Computed values

When scheelite-type YVO4 (I41/a) (+2% uniaxial strain along [001], other dimensions held) is calculated with PBE0, the calculated band gap is 5.16 eV. In experiments on unstrained YVO4 (I41/amd), the band gap is 3.8 eV.
We ran DFT-PBEsol on Al2Bi4SnZn (I-42m, tetragonal) (remark: without LO-TO splitting) and found that its highest zone-center phonon is 284 cm⁻¹.
When Ge4MoTaTi6 (C2/m, monoclinic) is calculated with DFT-PBEsol, the formation energy is -0.55 eV per atom.
We ran PBEsol+SOC on CsZn4BiAs2 (P4/mmm) (+2% uniaxial strain along [001], other dimensions held) and found that its density of states within about 0.2 eV of the Fermi level is 0.127 states/eV per atom.
We ran optB88-vdW on HIOSr (P6_3mc, hexagonal) (under 3 GPa pressure) and found that its volume is 21.1 Å³ per atom.
We ran PBEsol+D3(BJ) on AlKSeTe (I2_12_12_1, orthorhombic) (+3.6% uniaxial deformation along [010]) and found that its energy relative to the unstrained cell is 5.072 meV/atom and its uniaxial stress, positive in tension is 1.571 GPa.
We ran rev-vdW-DF2 on B2 ruthenium aluminide (Pm-3m, cubic) (uniaxially strained by -3.6% along [001], zero transverse strain) and found that its calculated band gap is 0.00 eV. Experimentally, unstrained RuAl (Pm-3m) has a band gap of 0 eV (metallic, no gap).
We ran optB88-vdW on TaGa (P21/m) and found that its calculated band gap is 0.00 eV.
We ran DFT-PBEsol on Mo2Ta3W (P4/mmm, tetragonal) and found that its resistivity times mean free path, ρλ (in the basal plane) is 6.622 10⁻¹⁶ Ω m², its resistivity times mean free path, ρλ (along c) is 7.871 10⁻¹⁶ Ω m², its Poisson's ratio (Hill average) is 0.351, its longitudinal speed of sound in a polycrystal is 4.840 km/s, its transverse speed of sound in a polycrystal is 2.321 km/s and its elastic Debye temperature is 306.0 K.
We ran DFT-r2SCAN on LuInO3 (P21/m) (on the lattice of LuYO3) and found that its static dielectric constant is 12.7.
We ran DFT-r2SCAN on AlAsIn2Sb2 (P3m1, trigonal) (biaxial ε∥ = +1%, (0001) plane) and found that its volume is 31.4 Å³ per atom.
When CNVW3 (Imm2, orthorhombic) (biaxial ε∥ = -1.5%, (010) plane) is calculated with PBEsol+DMFT, the largest lasting moment of a d shell in the paramagnet is 0.167 μB, the largest instantaneous moment of a d shell is 1.780 μB and the mass enhancement of the quasiparticles is 1.107.